K2TcI6 (P21/c): theory against experiment

Volume: experiment: 38.60 Å³/atom (diffraction) | calculated: DFT-r2SCAN 40.48 Å³/atom; r2SCAN+rVV10 38.17 Å³/atom